Computed values

ScAgSn in F-43m | OFR2 | energy of formation -0.48 eV/atom
CaPbHf2O6 in Imm2 | B1WC | theoretical band gap 4.45 eV
InGaPSb in Pmm2, +1% equibiaxial strain in (100) | r2SCAN (remark: without LO-TO splitting) | top optical phonon 299 cm-1
VMoSe4 in P-6m2 | r2SCAN | largest spin moment on one atom 1.120 μB
LaAgZn2 in F-43m | r2SCAN | theoretical band gap 0.00 eV
wolframite-type NiMoO4 in P2/c | PBEsol (remark: not the ground state; without LO-TO splitting) | top optical phonon 786 cm-1; vs expt.: highest zone-centre phonon 852 cm⁻¹ (polycrystal, 295 K, Raman spectroscopy)
B4PAsSb2 in Amm2 | vdW-DF3-opt2 (remark: without LO-TO splitting) | top optical phonon 681 cm-1
Y6AlGaSe4 in C2/m, +1% biaxial strain in the (001) plane | LDA | density of states within about 0.4 eV of the Fermi level 0.302 states/eV per atom
Ti3Mo3Si4 in Amm2 | SCAN (remark: doubtful: it includes the strain energy of another functional's geometry) | energy of formation -0.60 eV/atom
Fe2RuCd3 in P4/mmm | PBEsol (remark: doubtful: the cell is unstable against strain in DFT) | elastic constant C11 114.5 GPa | elastic constant C12 145.8 GPa | elastic constant C13 118.5 GPa | elastic constant C33 196.0 GPa | elastic constant C44 83.86 GPa
InAlBAs3 in Pmn2_1 | HSE06 | theoretical band gap 1.03 eV
MoWNb2S4Se4 in Pmm2 | rVV10 (remark: doubtful: the cell and its end members may not have kept one structure) | energy of mixing from MoNbS2Se2 and WNbS2Se2 in the P-6m2 structure -0.808 meV/atom
Ba2FeSbO6 in Fm-3m | SCAN (remark: not the ground state; doubtful) | hole mass (harmonic mean over directions) 0.664 m_e
CoNiGeSi in Pmn2_1 | LDA (remark: doubtful) | density of states within about 0.2 eV of the Fermi level 0.340 states/eV per atom
Ca3SeC3 in Cmmm, uniaxial [010] strain of +1.5%, laterally clamped | vdW-DF-C09 | lowest optical phonon at the zone centre (negative if imaginary) 28.44 cm⁻¹
Ag2TlPO4 in I-42m | HSEsol | volume 14.5 Å³/atom
In3GaN4 in P-43m | PBEsol | mean lattice thermal conductivity at 300 K 71.13 W/(m K) | mean lattice thermal conductivity at 300 K with a single isotope of each element 72.58 W/(m K)
VRuPtAu in Pmmm | PBEsol | bulk modulus 255 GPa
ZrHf2B6 in P6/mmm | r²SCAN+rVV10 (remark: doubtful: it includes the strain energy of another functional's geometry) | energy of formation -1.10 eV/atom
ZrAuZn4 in P6/mmm, (11-20) in-plane biaxial strain of +1.6%, no out-of-plane cell relaxation | r2SCAN (remark: without LO-TO splitting) | top optical phonon 214 cm-1
AlSeH in P1 | HISS | theoretical band gap 2.80 eV
Nb2WTiC4 in Cm | r²SCAN+SOC | volume 11.1 Å³/atom
Nb2PtS4Se2 in P3m1 | rVV10 | bulk modulus 45 GPa
WCuAl in P4/nmm | MACE-MPA-0 (machine-learned potential) | volume 14.5 Å³/atom